{"formula": "La2InS4Cl", "sg": "C2/m", "xc": "DFT-PBEsol", "formation enthalpy [eV per atom]": -1.75}
{"formula": "Cu2ZnSiS4", "sg": "Pc", "case": "-2% uniaxial strain along [100]", "xc": "DFT-r2SCAN", "remark": "without LO-TO splitting", "highest-frequency Γ mode without LO–TO splitting [1/cm]": 521}
{"formula": "Be3ZnSe4", "sg": "Amm2", "xc": "optB86b-vdW", "remark": "doubtful: it includes the strain energy of another functional's geometry", "formation enthalpy [eV per atom]": -0.77}
{"formula": "In2AlBi3", "sg": "Cm", "case": "in the In2AlSb3 lattice", "xc": "DFT-PBEsol", "frequency of the lowest Γ-point optical mode (negative values denote imaginary frequencies) [1/cm]": 23.37}
{"formula": "Fe2CrCSn", "sg": "P4/mmm", "xc": "mBEEF", "total magnetic moment per atom [μB per atom]": 1.28}
{"formula": "In2O3", "sg": "Pbcn", "xc": "optB86b-vdW", "V/N [A^3/atom]": 12.6, "measured": "In2O3 (R-3c): volume 12.61 Å³/atom (diffraction)"}
{"formula": "SrCa2S3", "sg": "P-3m1", "xc": "PET-OMAD-S (machine-learned potential)", "modulus of rigidity (Hill average) [GPa]": 36.98, "VRH Young's modulus [GPa]": 91.07, "single-crystal elastic constant C11 [GPa]": 102.0, "single-crystal elastic constant C12 [GPa]": 29.69, "single-crystal elastic constant C13 [GPa]": 37.10, "single-crystal elastic constant C33 [GPa]": 97.09}
{"formula": "Ti2HfZn3", "sg": "P4/mmm", "xc": "DFT-HSE06", "theoretical bandgap [eV]": 0.00}
{"formula": "Ti3S5Se", "sg": "Cm", "xc": "DFT (LDA)", "electronic density of states near the Fermi level (within about 0.2 eV) [states/eV per atom]": 0.210}
{"formula": "NbW3Si8", "sg": "Pmmm", "xc": "DFT (LDA)", "remark": "doubtful: it includes the strain energy of another functional's geometry", "formation enthalpy [eV per atom]": -0.49}
{"formula": "HfTi2Fe", "sg": "Immm", "xc": "DFT-PBEsol", "frequency of the lowest Γ-point optical mode (negative values denote imaginary frequencies) [1/cm]": 105.1}
{"formula": "WMoPt4", "sg": "P4/mmm", "xc": "TPSS", "V/N [A^3/atom]": 15.3}
{"formula": "Pt2CuAl", "sg": "Pmmm", "xc": "DFT-PBEsol", "bulk modulus [GPa]": 220}
{"formula": "ZnCd3Te3S", "sg": "Cm", "xc": "DFT-r2SCAN", "remark": "without LO-TO splitting", "highest-frequency Γ mode without LO–TO splitting [1/cm]": 273}
{"formula": "Cs2Sr2PAs", "sg": "P4mm", "xc": "r²SCAN+D3(BJ)", "V/N [A^3/atom]": 39.3}
{"formula": "Ti2Se", "sg": "P63/mmc", "case": "biaxial ε∥ = -2.4%, (0001) plane", "xc": "DFT-PBEsol", "electronic density of states near the Fermi level (within about 0.2 eV) [states/eV per atom]": 0.526, "energy difference ΔE with respect to the unstrained lattice [meV atom⁻¹]": 12.74, "half-trace of the in-plane stress tensor (compression negative) [GPa]": -5.319}
{"formula": "LaY3Co4", "sg": "Imm2", "xc": "DFT-r2SCAN", "total magnetic moment per atom [μB per atom]": 0.29}
{"formula": "Sc3AlO6", "sg": "P-3m1", "xc": "DFT-PBEsol", "direction-averaged hole mass mh (harmonic mean) [m₀]": 0.890, "modulus of rigidity (Hill average) [GPa]": 47.40, "VRH Young's modulus [GPa]": 130.5, "single-crystal elastic constant C11 [GPa]": 266.0, "single-crystal elastic constant C12 [GPa]": 225.4}
{"formula": "Ag7Sn", "sg": "Fm-3m", "xc": "HSE12s", "frequency of the lowest Γ-point optical mode (negative values denote imaginary frequencies) [1/cm]": 64.48}
{"formula": "Na2ZnCl4", "sg": "Cmmm", "xc": "r²SCAN+D3(BJ)", "V/N [A^3/atom]": 22.9}
{"formula": "Sr2IrPtC2", "sg": "Pmmm", "xc": "DFT-HSE06", "V/N [A^3/atom]": 19.9}
{"formula": "Cd2HgZnS4", "sg": "P-4m2", "case": "on the lattice of Cd2HgZnSe4", "xc": "DFT-HSE06", "theoretical direct gap Eg,dir [eV]": 1.423}
{"formula": "HfZrB2", "sg": "Amm2", "xc": "PET-OMAD-S (machine-learned potential)", "remark": "without LO-TO splitting", "highest-frequency Γ mode without LO–TO splitting [1/cm]": 628}
{"formula": "rucklidgeite (PbBi2Te4)", "sg": "R-3m", "xc": "GFN1-xTB (tight binding)", "V/N [A^3/atom]": 30.3}